{"formula": "KLaNb2O7", "sg": "#38", "xc": "HSE06", "calculated band gap [eV]": 3.0}
{"formula": "HfZrPd", "sg": "Fmmm", "xc": "PBE", "calculated band gap [eV]": 0.0}
{"formula": "La6Sn3I2Cl4", "sg": "P-3m1", "xc": "HSE06", "calculated band gap [eV]": 0.6}
{"formula": "LuCd2TaO6", "sg": "R3", "xc": "r²SCANh", "calculated band gap [eV]": 3.9}
{"formula": "Cs3MnO2(SeO3)", "sg": "#2", "xc": "r²SCAN+U", "calculated band gap [eV]": 1.7}
{"formula": "double perovskite Ba2YBiO6", "xc": "HSE06", "calculated band gap [eV]": 3.9}
{"formula": "CeNi2Sn2", "sg": "#139", "xc": "r2SCAN", "calculated band gap [eV]": 0.0, "experiment": "CeNi2Sn2 (CaBe2Ge2 type, P4/nmm): band gap = 0 eV (a metal, no gap)"}
{"formula": "Ag2FeBr4", "sg": "#31", "xc": "r²SCAN+U+rVV10", "calculated band gap [eV]": 2.3}
{"formula": "Mg2HfTiO6", "sg": "#146", "xc": "r²SCANh", "calculated band gap [eV]": 5.1}
{"formula": "Sr2ZrCl8", "sg": "#2", "xc": "r²SCAN+rVV10", "calculated band gap [eV]": 3.6}
{"formula": "PON", "sg": "#12", "xc": "HSE06", "calculated band gap [eV]": 6.8}
{"formula": "Cs2AuAlAs2", "sg": "P42/m", "xc": "HSE06", "calculated band gap [eV]": 2.0}
{"formula": "TiIrSi", "sg": "#62", "xc": "r2SCAN", "calculated band gap [eV]": 0.0}
{"formula": "TlLu2AgSe4", "sg": "#166", "xc": "HSE06", "calculated band gap [eV]": 1.9}
{"formula": "K2LiTlCl6", "sg": "Fm-3m", "xc": "HSE06", "calculated band gap [eV]": 3.0}
{"formula": "CuNbS3", "sg": "#62", "xc": "HSE06", "calculated band gap [eV]": 1.0}
{"formula": "B2H5Cl", "sg": "#11", "xc": "r²SCAN+D4", "calculated band gap [eV]": 5.4}
{"formula": "GeO2", "sg": "#74", "xc": "HSE06", "calculated band gap [eV]": 4.6, "experiment": "GeO2 (rutile, P42/mnm): band gap = 4.68 eV (10 K, optical absorption)"}
{"formula": "AgAuS", "sg": "#70", "xc": "HSE06", "calculated band gap [eV]": 0.8}
{"formula": "K3CuO2", "sg": "#136", "xc": "HSE06", "calculated band gap [eV]": 3.3}
{"formula": "Pb2(BO3)Br", "sg": "#150", "xc": "HSE06", "calculated band gap [eV]": 4.3, "experiment": "band gap = 3.33 eV (UV absorption edge)"}
{"formula": "NdTeI", "sg": "#59", "xc": "PBE", "remark": "4f levels left out", "calculated band gap [eV]": 1.6}
{"formula": "tetragonal LaOCl", "sg": "P4/nmm", "xc": "HSE06", "calculated band gap [eV]": 5.7}
{"formula": "Au4Al", "sg": "#229", "xc": "r2SCAN", "calculated band gap [eV]": 0.0, "experiment": "Au4Al (cubic): band gap = 0 eV (metallic, no gap)"}